Co2Ni5RuGe2Si6 (P1, #1) | r2SCAN | volume per atom 11.6 Å³/atom
cadmium platinum germanide (CdPtGe) (Pnma, #62) | r2SCAN | volume per atom 17.9 Å³/atom
NbW5CN5 (Pm, #6) | PET-MAD-S 1.6 (machine-learned potential) | volume per atom 10.3 Å³/atom
NbSeI (F-43m, #216) | PET-MAD-S 1.6 (machine-learned potential) | volume per atom 27.3 Å³/atom; vs experiment: volume = 25.95 Å³/atom (diffraction)
Sr4Ni2Pt6Si3Ge5 (Fmm2, #42) | r2SCAN | volume per atom 18.7 Å³/atom
intermetallic PdAu2 (R-3m, #166) | PBEsol | volume per atom 16.2 Å³/atom
Ti6Co5Cu (Immm) | r2SCAN | volume per atom 13.5 Å³/atom
La3SeO3 (R-3, #148) | HSE06 | volume per atom 21.7 Å³/atom
BaPbRhGe2 (Fmm2) | WC | volume per atom 23.6 Å³/atom
Cs3K3H4F2 (C2, #5) | r2SCAN+D3(BJ)-ATM+SOC | volume per atom 25.3 Å³/atom
barium lanthanum yttrium oxide (Ba8LaYO10) (P4, #75) | PBEsol | volume per atom 19.3 Å³/atom
Sn8C4AsPSe2 (Imm2, #44) | r2SCAN | volume per atom 18.5 Å³/atom
Ta2CN (Cmc2_1, #36) | PBEsol | volume per atom 10.9 Å³/atom
nickel platinum oxide (NiPtO4) (P2/m, #10) | vdW-DF-C09 | volume per atom 10.4 Å³/atom
Ag4TeSe2S3 (C2/m, #12) | r2SCAN | volume per atom 20.3 Å³/atom
Fe2Sb2SeS (P-1) | MACE-MPA-0 (machine-learned potential) | volume per atom 17.4 Å³/atom